crystal  space group  case  method  result  expt.
rock-salt PbSe  Fm-3m  -3% uniaxial strain along [001]  PBEsol  density 8.579 g/cm³; mean distance to the nearest neighbour 2.960 Å; shortest distance from Pb to its first shell of neighbours 2.960 Å; longest distance from Pb to its first shell of neighbours 3.059 Å; mean transverse strain 0.227 %  unstrained PbSe (rock salt, Fm-3m): density = 8.26 g/cm³
LaPd2Ge2  No. 139  -  r2SCAN  density 8.481 g/cm³; mean distance to the nearest neighbour 2.689 Å; lattice constant a 4.384 Å; lattice constant c 10.13 Å; mean distance from the La site to its 16 nearest neighbours 3.347 Å  a = 4.338, c = 10.063 Å (CeAl2Ga2 type)
RuRhAl2  No. 123  1/1 superlattice  PBEsol  density 8.153 g/cm³; mean distance to the nearest neighbour 2.565 Å; lattice constant a 2.973 Å; lattice constant c 5.942 Å; mean distance from Ru to its 8 nearest neighbours 2.555 Å; mean distance from Rh to its 8 nearest neighbours 2.594 Å  -
Os2Al3  I4/mmm  -  PBEsol  density 11.25 g/cm³; mean distance to the nearest neighbour 2.559 Å; lattice constant a 3.100 Å; lattice constant c 14.17 Å; mean distance from the Os site to its 14 nearest neighbours 2.785 Å  a = 3.106, c = 14.184 Å
MgPb3S4  No. 221  -  PBEsol  density 6.667 g/cm³; mean distance to the nearest neighbour 2.889 Å; lattice constant a 5.777 Å; mean distance from Pb to its 6 nearest neighbours 2.889 Å; mean distance from Mg to its 6 nearest neighbours 2.889 Å  -
wurtzite silver bromide  -  -  PBEsol  density 5.397 g/cm³; mean distance to the nearest neighbour 2.655 Å; lattice constant a 4.356 Å; lattice constant c 7.032 Å; mean distance from the Br site to its 4 nearest neighbours 2.658 Å  AgBr (Fm-3m): density = 6.478 g/cm³
Au4Al3Ga5  No. 215  -  PBEsol  density 9.208 g/cm³; mean distance to the nearest neighbour 2.602 Å; lattice constant a 6.033 Å; mean distance from Ga to its 4 nearest neighbours 2.618 Å; mean distance from Al to its 4 nearest neighbours 2.603 Å  -
CaNi2P2  No. 139  -  PBEsol  density 5.269 g/cm³; mean distance to the nearest neighbour 2.399 Å; lattice constant a 3.865 Å; lattice constant c 9.258 Å; mean distance from the Ca site to its 16 nearest neighbours 2.990 Å  a = 3.916, c = 9.363 Å
zinc blende gallium antimonide  -  biaxially strained by +1% in the (001) plane  PBEsol  density 5.519 g/cm³; mean distance to the nearest neighbour 2.655 Å; shortest distance from Ga to its first shell of neighbours 2.655 Å; longest distance from Ga to its first shell of neighbours 2.655 Å; strain normal to the (001) plane -0.902 %  unstrained GaSb (F-43m): density = 5.619 g/cm³ (single crystal, 293 K)
Ba2AsCl  No. 166  -  PBEsol  density 4.556 g/cm³; mean distance to the nearest neighbour 3.238 Å; lattice constant a 4.674 Å; lattice constant c 22.26 Å; mean distance from the As site to its 6 nearest neighbours 3.200 Å  -
iridium diselenide (IrSe2)  No. 136  -  r2SCAN  density 9.342 g/cm³; mean distance to the nearest neighbour 2.460 Å; lattice constant a 5.653 Å; lattice constant c 3.895 Å; mean distance from the Se site to its 3 nearest neighbours 2.474 Å  -
Hg2TeS  No. 115  -  PBEsol  density 7.790 g/cm³; mean distance to the nearest neighbour 2.642 Å; mean distance from Te to its 4 nearest neighbours 2.789 Å; mean distance from S to its 4 nearest neighbours 2.594 Å  -